Computed values

Q: What does r²SCAN give for La2MgO6Si (space group #87) ((001) biaxial strain, ε∥ = +2.4%, ε⊥ = 0) (remark: without LO-TO splitting)?
A: The highest zone-center phonon frequency is 733 cm-1.

Q: What does MACE-MPA-0 (machine-learned potential) give for La2CoNiO6 (space group R-3) (remark: without LO-TO splitting)?
A: The highest zone-center phonon frequency is 384 cm-1.

Task: estimate the PBEsol result for AgFeS2 (space group I-4) (remark: without LO-TO splitting).
Answer: highest zone-center phonon frequency 397 cm-1

Q: What does r²SCAN give for CsCl-type InPd (biaxially strained by +1% in the (111) plane) (remark: without LO-TO splitting)?
A: The highest zone-center phonon frequency is 148 cm-1.

As measured, BaBiO3 (monoclinic distorted perovskite, C2/m) has a highest zone-centre phonon of 570 cm⁻¹ (Raman scattering).
Task: estimate the optB88-vdW result for rhombohedral BaBiO3 (remark: without LO-TO splitting).
Answer: highest zone-center phonon frequency 448 cm-1

Task: estimate the MACE-MPA-0 (machine-learned potential) result for As2Co2Zr (space group #139) (with the lattice vectors of ZrCo2P2) (remark: without LO-TO splitting).
Answer: highest zone-center phonon frequency 393 cm-1

Task: estimate the r²SCAN result for BeGeLi2Se4 (space group #82) (remark: without LO-TO splitting).
Answer: highest zone-center phonon frequency 475 cm-1

Task: estimate the MACE-MPA-0 (machine-learned potential) result for AlCTaZr (space group #187) (remark: without LO-TO splitting).
Answer: highest zone-center phonon frequency 508 cm-1

Q: What does rVV10 give for H3Nb2TaTe6 (space group #8) (remark: without LO-TO splitting)?
A: The highest zone-center phonon frequency is 926 cm-1.

Q: What does r²SCAN give for La6PSbSe4 (space group #12) (remark: without LO-TO splitting)?
A: The highest zone-center phonon frequency is 237 cm-1.

When unstrained O2Sr (I4/mmm) is measured, the highest zone-centre phonon is 865 cm⁻¹ (powder, Raman).
Q: What does r²SCAN give for O2Sr (space group #15) (biaxially strained by -0.75% in the (001) plane) (remark: without LO-TO splitting)?
A: The highest zone-center phonon frequency is 896 cm-1.

Q: What does r²SCAN give for AgNi5 (space group #123) (remark: without LO-TO splitting)?
A: The highest zone-center phonon frequency is 287 cm-1.

Task: estimate the PET-OMat-S (machine-learned potential) result for SrZn4Si3 (space group P4/mmm) (remark: without LO-TO splitting).
Answer: highest zone-center phonon frequency 390 cm-1

Q: What does r²SCAN give for CsNaMg2Sb2 (space group P-3m1) (on the lattice of CsNaCd2Sb2) (remark: without LO-TO splitting)?
A: The highest zone-center phonon frequency is 264 cm-1.

Task: estimate the r²SCAN result for BiLaMg2O6 (space group #148) (remark: without LO-TO splitting).
Answer: highest zone-center phonon frequency 634 cm-1

Task: estimate the r²SCAN result for InTi5 (space group P-6m2) (at 10 GPa) (remark: without LO-TO splitting).
Answer: highest zone-center phonon frequency 294 cm-1